DFT results

crystal  symmetry  system  method  remark  computed band gap [eV]  expt.
Zn₅C₂Te  P6̄2m  (0001) in-plane biaxial strain of -3%  PW91  doubtful: the gap is so narrow that the bands may be crossed or inverted  0.08  -
CO2  P3221  at 9 GPa  GW (G0W0 from PBE)  -  9.26  -
Nb₂HfSi₆  C222  constrained to the Nb₂VSi₆ lattice  revPBE  -  0.00  -
tetragonal PbTiO3  P4mm  +0.75% uniaxial strain along [110]  PBEsol0  -  3.89  -
NaInS₂  R3̄m  -  HSE06@PBE  -  2.79  band gap = 2.3 eV
GaAlB2N4  Cm  -  PBE0  -  6.10  -
GaAlSb2  R3m  -  GGA-PBEsol  -  0.34  -
ZnCu₃S₄  P4mm  -  GGA-PBE  -  0.00  -
SnSSe  -  nanosheet, -2.4% uniaxial strain along the shortest lattice vector  HSE06@PBE  -  1.47  -
CdZnSSe  P3m1  +1.5% equibiaxial strain in (0001), other strain components zero  HSE06@PBE  -  1.62  Cd0.5Zn0.5S0.5Se0.5 (wurtzite, P63mc): band gap = 2.43 eV (film, 300 K, optical transmission)
CaPCl  I4mm  -  GGA-PBEsol  -  0.00  -
WNi  P4/mmm  -3.6% biaxial strain in the (001) plane, other dimensions held  GGA-PBEsol  -  0.00  -
TaNbO₅  Pm  -  GW (G0W0 from PBE)  -  3.02  -
GeSiO₄  P6̄m2  at 2 gigapascals  PBE0  -  7.14  -
CoCuAl₃  P3m1  (112̄0) in-plane biaxial strain of -1%  GGA-PBEsol  -  0.00  -
CdCoO₂  P4̄m2  -  LAK  -  0.00  -